First-principles data

DFT-HSE06 predicts that monoclinic Sr2Au2InGa5 (space group C2, no. 5) has an E_f of -0.53 eV/atom.
DFT-r2SCAN gives hexagonal Co5Al (space group P-62m, no. 189) a density of states within about 0.2 eV of the Fermi energy of 0.679 states/eV per atom, a spin polarisation in the vicinity of the Fermi level of -58.00 % and a max. atomic spin moment m_s of 1.808 μB.
DFT-HSE06 gives Sc2CuIn3 (space group P3m1) (remark: without LO-TO splitting) an ω_max(Γ) of 228 1/cm.
LAK predicts that cubic Sr2LuFeO6 (space group Fm-3m, no. 225) has a max. atomic spin moment m_s of 2.752 μB.
r2SCAN+rVV10 gives trigonal Re2Sn2S7Se (space group P3m1, no. 156) a B_0 of 33 GPa.
DFT-HSE06 gives RuPt4NiSi4 (space group Amm2) (+1% uniaxial strain along [100]) a computed bandgap energy of 0.00 eV.
MVS predicts that monoclinic FeNi2Te4 (space group C2/m, no. 12) has a total magnetic moment per atom of 0.26 μ_B/atom.
MACE-MPA-0 (machine-learned potential) gives monoclinic Ga3SbN2As2 (space group Pm, no. 6) a minimum optical phonon frequency ω_min at the Γ point (imaginary modes negative) of 40.56 1/cm.
In experiments on Ti (P6/mmm), a = 4.63, c = 2.81 Å (ω). In experiments on Ti (α (hcp), P63/mmc), the density is 4.54 g/cm³ (293 K). DFT-r2SCAN predicts that omega-phase titanium has a cell parameter a of 4.571 Å, a unit-cell edge length c of 2.825 Å, a ρ_calc of 4.667 g/cm³ and an average nearest-neighbor distance ⟨d_NN⟩ of 2.701 Å.
DFT-HSE06 predicts that SrMg2Hg6 (space group Immm) (+3.6% biaxial strain in the (001) plane) has a density of states within about 0.2 eV of the Fermi energy of 0.305 states/eV per atom and an average in-plane stress (tensile positive) of 1.718 GPa.
DFT-HSE06 gives rhombohedral In3Al2P3As2 (space group R3m, no. 160) (-1.2% biaxial strain in the (0001) plane) a computed bandgap energy of 1.53 eV.
As measured, unstrained NbCo2 (Fd-3m) has a volume of 12.95 Å³/atom (diffraction). DFT-r2SCAN predicts that hexagonal NbCo2 (space group P63/mmc, no. 194) (-3% biaxial strain in the (10-10) plane) (remark: doubtful) has a V/N of 12.8 A^3/atom.